formula & space group & case & method & remark & result & measured \\
\hline
Cd$_{4}$Zn$_{2}$S$_{3}$Se$_{3}$ & P3m1 & neutral Se$_\text{i}$, 36-atom host supercell & HSE06@PBE & - & theoretical widest gap near the Fermi level 1.114 eV; theoretical gap between filled and empty levels 1.114 eV & - \\
ZrTiN2O & Cc & - & rSCAN & - & theoretical band gap 2.0 eV & - \\
ordered In$_{0.8}$Ga$_{0.2}$P$_{0.6}$As$_{0.4}$ & Cm & neutral Ga$_\text{P}$ (site 2 of 3), 30-atom host supercell & PBEsol & doubtful: the moment doesn't fit the electron count, so bands are partly filled on this k-mesh & net spin moment of the cell 0.875 μB; largest spin moment on one atom 0.122 μB & - \\
ordered Si$_{0.5}$Sn$_{0.125}$Ge$_{0.375}$ & P-43m & - & r2SCAN & - & volume 23 Å³ per atom & - \\
GeSnSSe & R3m & (11-20) surface, 4.0 Å film & PBEsol & - & theoretical smallest direct gap 1.460 eV & - \\
Fe$_{3}$Co & Pmma & - & EAM (force field) & without LO-TO splitting & highest zone-center phonon frequency 320 cm⁻¹ & - \\
Ca2N & R-3m & (11-20) surface, 3.6 Å film & PBEsol & - & surface energy 0.7 J/m² & - \\
monoclinic dicopper tin trisulfide & - & Zn$_\text{Cu}$ (site 1 of 2), with 8.33% zinc & r2SCAN & - & lattice constant a 6.652 Å; lattice constant b 11.52 Å; lattice constant c 6.726 Å; mean distance from the doped site to its 4 nearest neighbours 2.353 Å; change in volume per atom 1.342 % & - \\
PdAuSn$_{8}$ & C222 & - & PBE & - & formation energy -0.1 eV per atom & - \\
ordered Sc$_{0.5}$Al$_{0.5}$N & Cm & - & PBEsol & - & mean electronic relative permittivity 6.010; long-wavelength refractive index (mean over directions) 2.451 & - \\
HgCdZn2S4 & P3m1 & Ga substituting for Zn (site 2 of 2), 1 in 8 & r2SCAN & - & substitution energy 1.4 eV & - \\
Rb$_{2}$O (rubidium oxide) & R-3m & - & PBE & - & theoretical smallest direct gap 0.505 eV & - \\
ε-InSe & P-6m2 & neutral O interstitial, 32-atom cell & PBE+D3(BJ) & - & theoretical widest gap near the Fermi level 0.413 eV; theoretical gap between filled and empty levels 0.413 eV & undoped InSe (P-6m2): band gap 1.31 eV (4 K, near-band-edge photoluminescence peak) \\
ordered IrSi$_{0.25}$Ge$_{0.75}$ & R3 & - & PW91 & doubtful: the average over energy may be far from the value at the Fermi level itself, and can even change the other way & density of states within about 0.4 eV of the Fermi level 0.200 states/eV per atom & - \\
Nb3Al8 & C2/m & - & LDA & doubtful: it includes the strain energy of another functional's geometry & formation energy -0.3 eV per atom & - \\
Ga$_{5}$AlAs$_{6}$ & R3 & neutral As$_\text{Ga}$ (site 3 of 3), 48-atom host supercell & LDA & - & largest spin moment on one atom 0.000 μB & - \\
clinocervantite (antimony tetroxide) & - & (001) face, 9.2 Å slab & PW91 & doubtful: it includes the strain energy of another functional's geometry & surface energy 1.3 J/m² & - \\
1T-Nb$_{2}$CS$_{2}$ & - & 2D form, 1L & PBE+rVV10L & - & theoretical band gap 0.0 eV & bulk Nb2CS2 (MXene): band gap 0 eV (a metal, no gap) \\
LiCo$_{2}$ & P6$_{3}$/mmc & neutral Va$_\text{Co}$ (site 1 of 2), 36-atom host supercell & r2SCAN & - & density of states within about 0.4 eV of the Fermi level 0.620 states/eV per atom; spin polarisation near the Fermi level -60.65 %; net spin moment of the cell 38.88 μB; largest spin moment on one atom 2.050 μB & - \\
TaSi(0001) & P6$_{3}$/mmc & 19.7 Å slab & r2SCAN & doubtful: it includes the strain energy of another functional's geometry & surface energy 1.4 J/m² & - \\
ordered Al$_{0.5}$In$_{0.5}$N & R3m & - & HSE06+D3(BJ)-ATM & - & theoretical band gap 1.9 eV & Al0.5In0.5N (alloy, wurtzite, P63mc): optical gap 2.56 eV (film, sputtered on sapphire, degenerate n-type 10^20-10^21 cm-3, Burstein-Moss shifted) \\
Fe (iron) & - & film, in (0001) orientation,, thickness ≈ 10 Å & r2SCAN & doubtful & work function 5.2 eV & - \\
CrSiTe$_{3}$ (chromium silicon telluride) & R-3 & I$_\text{Te}$, on 1 of 18 sublattice sites & LDA & doubtful: it includes the strain energy of another functional's geometry & substitution energy 0.0 eV & - \\
EuGe2-type calcium disilicide(11-20) & - & 15.5 Å slab & PBEsol & - & surface energy 0.9 J/m² & - \\